Calculated properties

r2SCAN gives Si17C18 (space group Cm, monoclinic) an ε_elec from r2SCAN of 6.65.

r2SCAN predicts that Lu2ZrN3 (space group P-3m1, trigonal) has an energy width ΔE of the transparent range above the lowest plasmon resonance of 0.42 eV, a bandwidth of hyperbolic dispersion of 0.16 eV, a chroma in the L*a*b* color space of 30, a L* of 42, an a* (redness/greenness) of 26 and a b* color value (+ yellow, − blue) of -14.

r²SCAN+rVV10 predicts that MgGa2Se2Br2 (space group R-3m) has an E_f of -1.11 eV/atom.

r2SCAN gives Hf7GaO (space group P3m1) a magnetic moment of 0.00 μ_B/atom.

r2SCAN gives LaIrO3 (space group Cmcm, orthorhombic) a magnetic moment of 0.00 μ_B/atom.

G0W0 with spin-orbit coupling gives Na2GeBrCl3 (space group Cm, monoclinic) a calculated bandgap energy of 4.06 eV.

an optimally tuned hybrid (PBE-based) predicts that KRhSe2 (space group R-3m, rhombohedral) has a SR exact-exchange weight from optimal tuning of 21.6 % and a quadratic spread of the Wannier function used to tune the functional of 2.77 Å².

r2SCAN gives Mg2RhSi2 (space group C2/m, monoclinic) an atomic volume of 16.7 Å³ per atom.

r2SCAN gives the (121) surface of Li5SiSb4 (space group P4/m) a work function of 3.93 eV.

r2SCAN predicts that SrScO(BO3) (space group Pnma, orthorhombic) has a compression modulus of 121 GPa.

r²SCAN+rVV10 gives KMg2BiSe (space group P21/c, monoclinic) an E_f of -0.89 eV/atom.

HSE06, on the structure from r²SCAN, of the electrons alone, at long wavelengths gives GaMo4Se4S4 (space group F-43m, cubic) a linear birefringence of 0.000 and a refractive index (RI) of 3.144.

a learned potential, at 300 K with vibrations, on a structure that the potential relaxed and DFT didn't predicts that Cu4Hg2Sn (space group Cmcm) has a mean atomic volume at T = 300 K from a machine-learned force field with lattice vibrations of 17.06 Å³ per atom.

r2SCAN gives CaDy14ZrSe6S18 (space group C2, monoclinic) an atomic volume of 26.7 Å³ per atom.

r²SCAN+rVV10 gives Sr5CaSn2Se4S4 (space group Cm, monoclinic) an atomic volume of 27.8 Å³ per atom.

r²SCAN, with HSE06's ε∞ predicts that YTiRuO6 (space group P312, trigonal) has an ε_s of 32.7.

Experiment gives BAs (F-43m) a thermal conductivity of 1160 W/(m K) (295 K, time-domain thermoreflectance). PBEsol gives cubic BAs (space group F-43m, cubic) (temperature: 300) a lattice thermal conductivity κ_l parallel to c at T = 300 K from Boltzmann transport calculations with the PBEsol functional of 1245.94 W/m-K.

r²SCAN+rVV10 gives RbTiO(NO3)3 (space group P21, monoclinic) an E_f of -1.16 eV/atom.

r2SCAN gives Zr2CO (space group C2/c) an atomic volume of 12.6 Å³ per atom.

r²SCAN+rVV10 gives InGeSiP (space group Pmm2, orthorhombic) a modulus of rigidity of 46 GPa and a Young's modulus of 114 GPa.

PBEsol predicts that ScNiZnSn (space group F-43m) has a modulus of rigidity of 33 GPa and a Young's modulus of 89 GPa.

r2SCAN gives ScGa(BO3)2 (space group R-3, rhombohedral) an atomic volume of 9.3 Å³ per atom.

r²SCAN+U predicts that VOF (space group I4/m, tetragonal) has a modulus of rigidity of 31 GPa and a Young's modulus of 85 GPa.

r²SCAN+rVV10 gives CsPbSb (space group R-3m, rhombohedral) a magnetic moment of 0.00 μ_B/atom.